Simulation summary

PBEsol predicts that Cu$_{3}$S$_{4}$Sb in No. 215 (remark: without LO-TO splitting) has a highest optical phonon frequency at Γ of 312 cm-1. Experiment gives Cu3S4Sb (I-42m) a highest zone-centre phonon of 344 cm⁻¹ (film, Raman).